First-principles data

r2SCAN+U run on FeWCl5 (space group C2/m, no. 12) finished: atomic volume = 24.9 A^3/atom [measured: FeWCl5 (C2/c): volume = 22.21 Å³/atom (298 K, diffraction)]
r²SCAN run on TbPt4Cd3 (space group I4/mmm) finished: atomic volume = 17.9 A^3/atom
r²SCAN run on ZnMn2O3 (space group Cc, no. 9) finished: atomic volume = 12.6 A^3/atom
r²SCAN run on PdSiS (space group Pca2_1, no. 29) finished: atomic volume = 16.4 A^3/atom
r2SCAN+rVV10 run on Li2CaSiSe4 (space group I-42m, no. 121) finished: atomic volume = 22.2 A^3/atom
PBE run on MoNi3B4 (space group P6_3/m, no. 176) finished: atomic volume = 8.8 A^3/atom
r²SCAN run on Sr2SbI (space group R-3m, no. 166) finished: atomic volume = 40.3 A^3/atom
r2SCAN+rVV10 run on PbThOS2 (space group P4/nmm) finished: atomic volume = 21.0 A^3/atom
r2SCAN+D4 run on Te7SCl2 (space group Cm, no. 8) finished: atomic volume = 36.4 A^3/atom
r2SCAN+U run on CdFeO3 (space group Pnma, no. 62) finished: atomic volume = 10.6 A^3/atom
PBE run on AgHgSI (space group Pmma, no. 51) finished: atomic volume = 30.8 A^3/atom [measured: volume = 29.06 Å³/atom (diffraction)]
PBE run on Ti2Cu3 (space group P4/nmm) finished: atomic volume = 13.9 A^3/atom [measured: volume = 13.67 Å³/atom (diffraction)]
r2SCAN+rVV10 run on FeTe (space group C2/m) finished: atomic volume = 25.6 A^3/atom [measured: FeTe (P63/mmc): volume = 17.67 Å³/atom (diffraction)]
r2SCAN+U+rVV10 run on Tl2NiCoCl6 (space group P21/m) finished: atomic volume = 23.2 A^3/atom
r2SCAN+rVV10 run on Tl4Nb2S11 (space group C2) finished: atomic volume = 25.1 A^3/atom [measured: Tl4Nb2S11 (P-1): volume = 25.44 Å³/atom (diffraction)]
PBE run on Ca2PI (space group R-3m, no. 166) finished: atomic volume = 30.0 A^3/atom [measured: volume = 29.75 Å³/atom (diffraction)]
PBEsol run on Co8VS8 (space group Fm-3m, no. 225) finished: atomic volume = 13.8 A^3/atom
optB86b-vdW run on alpha-BIBO finished: atomic volume = 11.1 A^3/atom [measured: volume = 11.13 Å³/atom (diffraction)]
PBE run on LiZnMn2Se4 (space group I-4, no. 82) finished: atomic volume = 23.8 A^3/atom
r²SCAN run on NaNi2FeO6 (space group P1, no. 1) finished: atomic volume = 11.8 A^3/atom
r²SCAN run on tetralithium silicate (space group P-43m, no. 215) finished: atomic volume = 8.5 A^3/atom
r²SCAN run on LuW4B4 (space group Immm, no. 71) finished: atomic volume = 11.6 A^3/atom
r²SCAN run on Li4Cd6Se5S3 (space group P-4m2, no. 115) finished: atomic volume = 24.0 A^3/atom
r2SCAN+rVV10 run on Na2AgSb (space group P6_3/mmc, no. 194) finished: atomic volume = 24.7 A^3/atom [measured: Na2AgSb (Cmcm): volume = 26.50 Å³/atom (diffraction)]